Calculated properties

[a calculation of Ce³⁺'s light (r²SCAN+U ΔSCF and a learned potential's force constants)] TlLaP2S6 in P21/c: width of each of Ce³⁺'s two emission bands at 300 K = 295 meV
[r²SCAN+rVV10] HfLa3O in Pm-3m, (111)-oriented surface: work function = 3.43 eV
[DFT (r2SCAN)] orthorhombic bismuth vanadate: bulk modulus = 89 GPa; vs expt.: BiVO4 (C2/c): bulk modulus = 150 GPa
[r²SCAN+rVV10] TaSb3O8 in Pc: formation energy = -2.02 eV/atom
[DFT (r2SCAN)] TcVHf in Imma, (301)-oriented surface: work function = 3.73 eV
[the study of a defect (r²SCAN, against HSE06's band edges)] VTa9O25 in I-4, Rh substitutional on vanadium: defect's formation energy in mid-gap, under the growth that favours it = 2.93 eV
[an optimally tuned hybrid with spin-orbit coupling] AlBe2CuTe4 in I-42m: calculated band gap = 2.45 eV
[DFT (r2SCAN)] W4Hf9Se in P63/mmc: energy of the cheapest swap of two unlike atoms = 1.72 eV
[DFT (r2SCAN)] BeZn3O4 in I-42m: bulk modulus = 166 GPa
[r²SCAN+rVV10] Cs2TeO2F4 in C2/m: volume = 18.6 Å³/atom
[r²SCAN+rVV10] Y3SbTe2 in Immm: elongation of the equilibrium shape = 1, flatness of the equilibrium shape = 1.02, mean surface energy of the equilibrium shape = 0.635 J/m², formation energy of a 5 nm particle = -1.369 eV per atom, sphericity of the equilibrium shape = 0.82
[the study of adsorption in BEEF-vdW (on RPBE's structures)] lautite (CuAsS) in Pnma, (100)-oriented surface: spread of the adsorption energy of OH over BEEF-vdW's ensemble = 0.24 eV, spread of the adsorption energy of OOH over BEEF-vdW's ensemble = 0.37 eV, spread of the adsorption energy of OH less that of OOH over BEEF-vdW's ensemble = 0.18 eV